compound  space group  system  method  remark  average volume per atom [A^3/atom]  experimental value
NaH  Fm-3m  -  PBEsol+D3(BJ)  -  12.8  volume = 14.53 Å³/atom (diffraction)
C₁₂H₁₂Se₄  C2/m  at 4.5 gigapascals  rVV10  -  9.9  -
La₃Al₁₅Ti₅O₃₇  Cc  -  r2SCAN+D3(BJ)  doubtful: the cell isn't fully relaxed  10.3  volume = 9.93 Å³/atom (293 K, diffraction)
alpha-Sn  Fd-3m  -  MS0  -  34.9  volume = 34.19 Å³/atom (diffraction)
Co2AuCuN  P4/mmm  -  DFT-r2SCAN  not the ground state  11.6  -
ordered Cd₀.₅Zn₀.₅Se  P3m1  ε_biax = -3.6% in the (0001) plane  DFT-PBEsol  -  24.1  -
NbWMo₂Rh₂  Imm2  -  DFT-PBEsol  -  15.5  -
ordered MgHf₀.₅Zr₀.₅N₂  P2/m  -  LDA+U  -  10.9  -